Calculated properties

HSE06+D3 gives SnI3 [R-3] an average volume per atom of 52.5 Å³ per atom. DFT (PBEsol) predicts that wolframite-type MgWO4 [P2/c] (+1% biaxial strain in the (001) plane) has an average volume per atom of 11.1 Å³ per atom. When unstrained MgWO4 (P2/c) is measured, the volume is 10.98 Å³/atom (diffraction). HSE12 gives Li2MgSnTe4 [I-4] a calculated minimum direct band gap of 2.504 eV and a harmonic average of the effective mass of holes over crystal directions of 0.469 m₀. r²SCAN+D3(BJ) gives C6H4F4Br2As2 [P-1] a harmonic average of the effective mass of holes over crystal directions of 2.187 m₀. MACE-MPA-0 (machine-learned potential) gives Ti3MoCN [Amm2] a formation energy from the elements of -0.91 eV atom⁻¹. r²SCAN+D3(BJ) predicts that BiNS2F6 [Cmmm] (sheared by +2.25% between the [100] and [010] axes) (remark: doubtful) has a harmonic average of the effective mass of holes over crystal directions of 1.155 m₀. DFT (PBEsol) predicts that RbKPb2As2 [P3m1] has a formation energy from the elements of -0.31 eV atom⁻¹. MS-PBEl predicts that LaFe7O12 [Im-3] has a total magnetic moment per atom of 0.65 μB/atom. TASK gives MgPb3Se2Te2 [Cmm2] a median optical transition energy of 3.756 eV. r2SCAN meta-GGA gives Hf2FeCo6 [C2/m] an average DOS within approximately ±0.2 eV of the Fermi level of 0.947 states/eV per atom, a spin polarization ratio near the Fermi energy of -56.81 % and a highest spin moment of any atom of 2.497 μB. PET-OMat-S (machine-learned potential) gives Mn3Se4 [P6_3/m] a min. optical phonon freq. at Γ (imag. as negative) of 53.83 1/cm. r2SCAN meta-GGA predicts that Cu3AsSe4 [I-42m] has a cell length a of 5.567 Å, a unit-cell edge length c of 11.05 Å, a density ρ of 5.636 g/cm3, an average nearest-neighbor distance ⟨dNN⟩ of 2.393 Å, a shortest center-to-vertex distance in the Se coordination polyhedron of 2.381 Å and a d_max from Se to its first coordination shell of 2.454 Å. As measured, Cu3AsSe4 (I-42m) has a = 5.57, c = 10.957 Å (298 K) and a density of 5.74 g/cm³ (298 K, pycnometric).